DFT results

With DFT (r2SCAN), we obtain for FrAu₃S₂ [#164] a ρ of 7.861 g/cc, an avg. NN distance r_NN of 2.584 Å, a lattice constant a of 6.385 Å, a unit-cell edge length c of 5.253 Å and a mean distance d_avg of the 2 nearest atoms from the Au site of 2.325 Å.

With DFT-PBEsol, we obtain for Re₉CN₂ [#189] a ΔH_f of -0.13 eV atom⁻¹.

With hybrid DFT (HSE06), we obtain for Mg₂PtAl [#194] a volume per atom of 17.7 A^3/atom.

With DFT (r2SCAN), we obtain for CsAgMgTe₂ [#119] a static dielectric constant of 9.6.

With PET-OMat-S (machine-learned potential), we obtain for AgCuZnGeSe₄ [#82] a min. optical phonon freq. at Γ (imag. as negative) of 43.42 cm-1, an isotropic average of the lattice thermal conductivity tensor at room temperature of 1.866 W m⁻¹ K⁻¹, a lattice thermal conductivity perpendicular to the c axis at room temperature of 1.901 W m⁻¹ K⁻¹, a c-axis κ_lat at room temperature of 1.796 W m⁻¹ K⁻¹ and an isotropic average of the lattice thermal conductivity tensor at room temperature in the absence of isotopic disorder of 1.877 W m⁻¹ K⁻¹.

Calculations on AlB₅N₆ [#156] (+2.25% biaxial strain in the (0001) plane, other dimensions held) with DFT (r2SCAN) yield a computed E_gap of 4.42 eV.

With DFT (r2SCAN), we obtain for Al5As3Sb2 [Imm2] (+1% biaxial strain in the (001) plane) a computed lowest direct band-gap energy E_dir of 1.055 eV.

With LAK, we obtain for Ta₂Nb₃W [#166] a computed E_gap of 0.00 eV.

Calculations on MoSTe [#187] with r2SCAN+D3(BJ) yield a lattice constant a of 3.338 Å, a unit-cell edge length c of 13.25 Å, a ρ of 6.641 g/cc and an avg. NN distance r_NN of 2.566 Å.

Calculations on Ti₅Mo [#65] (on the lattice of V5Mo) with DFT (r2SCAN) (remark: without LO-TO splitting) yield a maximum zone-center phonon frequency (no LO-TO splitting) of 329 cm-1.

With RS-DDH, we obtain for YPO₂S [#156] a computed lowest direct band-gap energy E_dir of 3.426 eV.

With optB88-vdW, we obtain for ZrPt₂SSe₅ [#156] a ΔH_f of -0.74 eV atom⁻¹.

Calculations on Ag₂Al [#189] with LDA (VWN) yield a D(E) averaged from about 0.2 eV below to about 0.2 eV above E_F of 0.263 states/eV per atom.

Calculations on Sn₂PtS₄Se₂ [#12] (-1% biaxial strain in the (100) plane) with PET-OMat-S+D3(BJ) (machine-learned potential) yield an E_strain of 0.957 meV atom⁻¹ and an average in-plane stress (tensile positive) of -0.705 GPa.

With LAK, we obtain for TiIrPtFe [#47] (remark: doubtful) a D(E) averaged from about 0.2 eV below to about 0.2 eV above E_F of 0.493 states/eV per atom, a ⟨v_F⟩ of 4.348 10⁵ m/s, a near-E_F spin polarization of -73.73 % and a largest local magnetic moment (spin contribution) of 3.113 μ_B.

With AM05, we obtain for AgScGeS₄ [#82] a computed lowest direct band-gap energy E_dir of 1.750 eV.

Calculations on SnPtO₄ [#10] with DFT-PBEsol (remark: without LO-TO splitting) yield a maximum zone-center phonon frequency (no LO-TO splitting) of 754 cm-1.

Calculations on MoCoPt₂ [#63] with SevenNet-0 (machine-learned potential) yield a speed of sound (shear waves, polycrystal) of 1.831 km s⁻¹ and a Debye temperature (elastic) of 253.0 K.

With DFT-PBEsol, we obtain for Hf₂ZrRh [#123] a product of resistivity and electron mean free path in the ab plane of 10.45 10⁻¹⁶ Ω m², a ρλ figure of merit for c-axis transport of 11.50 10⁻¹⁶ Ω m², a Poisson's ratio from the Hill-averaged bulk and shear moduli of 0.325, a longitudinal sound speed in the polycrystalline material of 4.165 km s⁻¹, a speed of sound (shear waves, polycrystal) of 2.123 km s⁻¹ and a Debye temperature (elastic) of 264.7 K.

With MS-B86bl, we obtain for K₂PdS₂ [#36] a ΔH_f of -0.88 eV atom⁻¹.

With rev-vdW-DF2, we obtain for In₂SeS [#8] (-1% uniaxial strain along [010]) a volume per atom of 25.5 A^3/atom.

Calculations on InAlP₂ [#122] (+3% biaxial strain in the (001) plane, other dimensions held) with GFN1-xTB (tight binding) yield a min. optical phonon freq. at Γ (imag. as negative) of 77.19 cm-1.

Calculations on La₂AlInO₆ [#148] with SCAN+rVV10 yield a volume per atom of 12.3 A^3/atom.

With PET-OMAD-S+D3(BJ) (machine-learned potential), we obtain for NS2O [P-1] (at 8 GPa) a min. optical phonon freq. at Γ (imag. as negative) of 50.70 cm-1.

Calculations on AlGa₃P₂Sb₂ [#5] (-1% biaxial strain in the (100) plane) with DFT (r2SCAN) yield a maximum first-shell Sb–neighbour separation r_max of 2.639 Å and a perpendicular strain ε_⊥ along the (100) normal of 0.890 %.

With revTPSS, we obtain for CoNi₅ [#187] a D(E) averaged from about 0.2 eV below to about 0.2 eV above E_F of 1.500 states/eV per atom, a near-E_F spin polarization of -78.79 % and a largest local magnetic moment (spin contribution) of 1.756 μ_B.

With DFT (r2SCAN), we obtain for AuZn [#141] a D(E) averaged from about 0.2 eV below to about 0.2 eV above E_F of 0.167 states/eV per atom and a ⟨v_F⟩ of 13.06 10⁵ m/s.

With DFT-PBEsol, we obtain for NaLi₃O₂ [#115] (remark: doubtful) a harmonic mean of the directional hole effective masses of 1.605 m_0.

Calculations on Sc₆Tl₂InS₃ [#12] with r2SCAN+rVV10 yield a volume per atom of 20.7 A^3/atom.

With DFT (r2SCAN), we obtain for strontium titanium oxide [#161] (remark: without LO-TO splitting) a maximum zone-center phonon frequency (no LO-TO splitting) of 838 cm-1. As measured, SrTiO3 (cubic perovskite, Pm-3m) has a highest zone-centre phonon of 544 cm⁻¹ (single crystal, 300 K, infrared ellipsometry).

Calculations on CoNiSi2 [Pmn21] with MACE-MPA-0 (machine-learned potential) yield a volume per atom of 11.8 A^3/atom.

With r2SCAN+D3(BJ)+SOC, we obtain for K2Li2TiSe4 [C222] (remark: doubtful) an electron band mass of 1.66 m_0.